Simulation summary

When cubic diamond (carbon) is calculated with DFT-LDA, the volume per atom is 5.5 Å3/atom. In experiments on it, the volume is 5.67 Å³/atom (diffraction).
We ran PET-OMat-S (machine-learned potential) on trigonal TiSi$_{2}$C$_{3}$ (P3m1) (biaxially strained by -0.75% in the (0001) plane) and found that its volume per atom is 11.3 Å3/atom.
When tetragonal NiPtCu$_{2}$ (I4/mmm) is calculated with EAM (force field), the volume per atom is 11.7 Å3/atom.
We ran r²SCAN on AlB2-type scandium diboride (P6/mmm) and found that its volume per atom is 10.1 Å3/atom. In the lab, it shows a volume of 10.08 Å³/atom (diffraction).
When WC-type niobium nitride (under uniaxial strain of -1% in the [11$\bar{2}$0] direction) is calculated with GGA-PBE, the volume per atom is 10.9 Å3/atom. Measurements on unstrained NbN (P-6m2) find a volume of 10.44 Å³/atom (diffraction).
When KLaS2 (R-3m) is calculated with PET-OMat-S (machine-learned potential), the volume per atom is 29.4 Å3/atom. Experimentally, it has a volume of 28.79 Å³/atom (300 K, diffraction).
We ran r²SCAN on cubic zirconium carbide and found that its volume per atom is 13.1 Å3/atom. Experimentally, it has a volume of 12.98 Å³/atom (298 K, diffraction).
We ran vdW-DF-cx on Rb (Im-3m) and found that its volume per atom is 72.4 Å3/atom. Experimentally, it has a volume of 87.10 Å³/atom (5 K, diffraction).
When trigonal SrGaSnH (P3m1) (biaxially strained by +1.6% in the (0001) plane) is calculated with r²SCAN, the volume per atom is 22.6 Å3/atom. When unstrained SrGaSnH (P3m1) is measured, the volume is 22.59 Å³/atom (diffraction).
We ran PET-OMat-S (machine-learned potential) on trigonal NbMoCN (P3m1) and found that its volume per atom is 10.9 Å3/atom.
When cubic HfPdSi (F$\bar{4}$3m) is calculated with GGA-PBEsol, the volume per atom is 18.0 Å3/atom. Experimentally, HfPdSi (Pnma) has a volume of 16.05 Å³/atom (diffraction).
When tetragonal LaIrSi$_{3}$ (I4mm) is calculated with GGA-PBEsol, the volume per atom is 17.8 Å3/atom. In the lab, LaIrSi3 (I4mm) shows a volume of 17.99 Å³/atom (diffraction).
We ran PBEsol+D3(BJ) on ZB indium phosphide (P = 2 GPa) and found that its volume per atom is 24.4 Å3/atom. Measurements on InP (F-43m) at ambient pressure find a volume of 25.27 Å³/atom (diffraction).
When hexagonal LiIS$_{3}$ (P6$_{3}$) is calculated with SevenNet-0 (machine-learned potential), the volume per atom is 45.1 Å3/atom.
When vanadium aluminum carbide MAX phase (P6$_{3}$/mmc) (P = 12 GPa) is calculated with DFT-LDA, the volume per atom is 10.9 Å3/atom.
When ε-Ti2N (P42/mnm) (+1.6% uniaxial strain along [110]) is calculated with r²SCAN, the volume per atom is 12.4 Å3/atom. Experimentally, unstrained Ti2N (P42/mnm) has a volume of 12.37 Å³/atom (diffraction).
When tetragonal ordered Ga$_{0.5}$Al$_{0.5}$P (P$\bar{4}$m2) (biaxially strained by +3.6% in the (110) plane) is calculated with PET-OMAD-S (machine-learned potential), the volume per atom is 21.0 Å3/atom.
We ran PET-OMAD-S (machine-learned potential) on cubic LuTl$_{3}$ (Pm$\bar{3}$m) and found that its volume per atom is 25.3 Å3/atom. As measured, it has a volume of 25.18 Å³/atom (diffraction).
When LiYS2 (R-3m) is calculated with DFT-LDA, the volume per atom is 19.0 Å3/atom.
When cubic RuRhAgCu (F$\bar{4}$3m) is calculated with r²SCAN (remark: doubtful), the volume per atom is 14.5 Å3/atom.
We ran GGA-PBEsol on antiperovskite Lu$_{3}$InN (Pm$\bar{3}$m) and found that its volume per atom is 19.8 Å3/atom. Measurements on it find a volume of 20.39 Å³/atom (diffraction).
When LaNi2B2C (I4/mmm) is calculated with GGA-PBE, the volume per atom is 11.8 Å3/atom.
We ran GGA-PBEsol on T2-MgAl2C2 (P-3m1) and found that its volume per atom is 11.4 Å3/atom. Experimentally, it has a volume of 11.49 Å³/atom (298 K, diffraction).
We ran WC on antifluorite lithium telluride (P = 4.5 GPa) and found that its volume per atom is 20.1 Å3/atom. Experiment gives Li2Te (Fm-3m) at ambient pressure a volume of 22.93 Å³/atom (diffraction).